Calculated properties

formula  symmetry  case  theory  remark  result  measured
Rb3Ca2Mo2O8(AsO4)  C2/c  temperature: 300  hybrid DFT (HSE06)  -  lattice thermal conductivity along the c axis at 300 K (BTE, HSE06) 0.88 W/mK  -
Ba2MgTaO6  Fm-3m  (100) surface  DFT (r2SCAN)  -  surface energy per unit area 1.05 J/m^2  -
Ti2O3 (titanium oxide)  Pbcn  double counting: following, kelvin: 600  r²SCAN+DMFT at 600 K  -  minimum of the magnetic-ion character at the VBM and at the CBM (DMFT, 0 if gapless or if the gap is set by a wide band) 0.00 %  -
PdPt3S4 (palladium platinum sulfide)  P42/m  -  hybrid DFT (HSE06)  -  computed band gap 1.29 eV  -
SrIn2As2  P63/mmc  -  DFT (r2SCAN)  -  net spin moment 0.00 μ_B/atom  -
Mg2VO3  P-3m1  -  r²SCAN+U  -  MFP above which phonons contribute half of κL at 300 K from the Boltzmann transport equation with r²SCAN+U 23.2 nm; Γ_4ph/Γ_total of heat-carrying phonons at 300 K (r2SCAN+U, BTE) 9.1 %  -
CsK8Br  I4/mmm  (107) surface  r²SCAN+rVV10  perhaps lowered by a distortion  surface energy per unit area 0.15 J/m^2  -
Cd4Si2O7F2  P21/c  -  DFT (r2SCAN)  -  computed band gap 2.60 eV  -
K-Mg-Bi compound KMgBi  P4/nmm  -  hybrid DFT (HSE06)  -  computed minimum vertical gap between the valence and conduction bands 1.05 eV  band gap 0.02 eV (single crystal, 5.2 K, scanning tunnelling spectroscopy)
ZrSnO4 (zirconium tin oxide)  Pmmm  -  DFT (r2SCAN)  -  shear modulus of elasticity 98 GPa; E-modulus 253 GPa  -
Zr3NbN4 (zirconium niobium nitride)  R-3m  -  DFT (r2SCAN)  -  formation energy from the elements -1.73 eV per atom  -
Bi6Ti3O14Te  Pnc2  -  DFT (r2SCAN)  -  ρ_calc 8.36 g/cm³; energy relative to competing phases 7 meV/atom; atomization energy per atom 4.91 eV per atom  -
K3LiCuSiAs3  P-6  start: r²SCAN  GW (G0W0@r²SCAN)  -  computed band gap 0.74 eV  -
C15 YFe2  -  -  DFT (r2SCAN)  -  volume 16.6 Å^3/atom  -
Fe-Ir-Sn compound Fe2Ir3Sn  Cmmm  -  DFT (r2SCAN)  -  incompressibility 235 GPa  -
TiMnH4  P4/mmm  -  DFT (r2SCAN)  -  site magnetic moment (max.) 2.93 Bohr magnetons; volume magnetization μ0M 0.00 T; absolute spin polarisation at the Fermi level 0.00 %; energy change from FM to the most stable non-FM ordering -90 meV per magnetic atom  -